DFT results

monoclinic AsBa₅P₇ (Cm) | DFT-PBEsol | polycrystalline shear wave velocity: 2.239 km/s | elastic-constant Debye temperature TD: 241.2 K
monoclinic AsBi₃La₆Sb₂ (C2) | PET-OMat-S (machine-learned potential) | heat of formation: -1.18 eV atom⁻¹
rhombohedral MgSiO₃ (magnesium metasilicate) (R32) | DFT-r2SCAN | V/N: 8.6 Å³ per atom; vs measured: MgSiO3 (Pbca): volume 10.40 Å³/atom (diffraction)
trigonal AlGa₄InSb₆ (P3m1), -1.5% strain applied along the [112̄0] axis | DFT-HSE06 | calculated VBM–CBM gap: 0.45 eV
trigonal CdMg₅S₄Te₂ (P3m1) | PBEsol+SOC (remark: doubtful: it includes the strain energy of another functional's geometry) | heat of formation: -1.04 eV atom⁻¹
tetragonal AlCu₃S₄ (I4̄2m), +2.25% strain applied along the [001] axis | HISS | density of electronic states g(E) within roughly 0.2 eV on either side of the Fermi level: 0.532 states/eV per atom
Na3MnH6 (R-3) | HSEsol (remark: without LO-TO splitting) | ω_max(Γ): 1797 1/cm
tetragonal AgFPbSe (P4/nmm), under biaxial strain of -0.5% in the (001) plane | DFT-PBEsol (remark: without LO-TO splitting) | ω_max(Γ): 249 1/cm
delafossite copper gallium oxide | DFT-r2SCAN (remark: without LO-TO splitting) | ω_max(Γ): 726 1/cm; vs measured: highest zone-centre phonon 729 cm⁻¹ (rhombohedral delafossite, Raman spectroscopy)
AlB2N3 (Imm2) | LAK | calculated VBM–CBM gap: 4.18 eV
tetragonal Ba₂O₆TlV (I4/m) | DFT-HSE06 (remark: doubtful) | elastic-constant Debye temperature TD: 422.2 K
MgTe (F-43m), +1.6% biaxial strain in the (001) plane | DSH | calculated Eg (direct): 3.615 eV; vs measured: unstrained MgTe (F-43m): band gap 3.6 eV